Computed values

crystal; space group; case; theory; remark; result; experimental value
trigonal MoTa2; P-3m1; -; PET-OMat-S (machine-learned potential); -; formation enthalpy -0.10 eV atom⁻¹; -
tetragonal Cu2InAlSe4; I-4; uniaxial [100] strain of -3%; PET-OMat-S (machine-learned potential); -; "energy difference ΔE with respect to the unstrained lattice 2.564 meV per atom; uniaxial normal stress (compression negative) -1.127 GPa"; -
trigonal LaLuO3; P3m1; -; r2SCAN; -; mean atomic volume 14.6 A^3/atom; -
niggliite (PtSn); -; uniaxial [11-20] strain of -2%; PBE; -; "total DOS at the Fermi energy 0.389 states/eV per atom; average Fermi velocity 9.527 10⁵ m/s; energy difference ΔE with respect to the unstrained lattice 0.852 meV per atom; uniaxial normal stress (compression negative) -0.927 GPa"; -
TaSnSe4; -; sheet; PBE; -; D(E) averaged from about 0.2 eV below to about 0.2 eV above EF 0.268 states/eV per atom; -
Ge2Sb2Se5; Cm; +0.8% biaxial strain in the (010) plane; r2SCAN; -; "lattice parameter along the a axis 12.81 Å; cell parameter along the b axis 5.701 Å; cell parameter along the c axis 9.046 Å; ρ 5.342 g/cm^3; average nearest-neighbor distance 2.619 Å; shortest Ge nearest-neighbour distance 2.526 Å"; -
tetragonal Cd2PbSSe2; I-4m2; -; r2SCAN; doubtful; harmonic average of the effective mass of holes over crystal directions 1.193 m_e; -
trigonal Mg2SiO4; P-3m1; -1.5% (10-10) biaxial strain; PBEsol; -; calculated bandgap energy 4.82 eV; unstrained Mg2SiO4 (forsterite, Pnma): band gap = 8.4 eV (single crystal)
orthorhombic CsO3Cl; Pnma; (001)-plane biaxial strain: +3.6%, cell clamped out of plane; PBEsol; -; calculated bandgap energy 5.60 eV; -
tetragonal MnNiAl2; P4/mmm; -; r2SCAN; doubtful: it includes the strain energy of another functional's geometry; formation enthalpy -0.50 eV atom⁻¹; -
tetragonal LiOH; P4/nmm; uniaxial [110] strain of -0.8%; PBEsol+D3(BJ)-ATM; without LO-TO splitting; highest Γ-point phonon frequency 3734 cm^-1; unstrained LiOH (P4/nmm): highest zone-centre phonon = 3678 cm⁻¹ (powder, infrared absorption)
monoclinic WMoO5; C2/m; C2/m ordering, 71% unlike pairs; PBE; -; D(E) averaged from about 0.4 eV below to about 0.4 eV above EF 0.320 states/eV per atom; -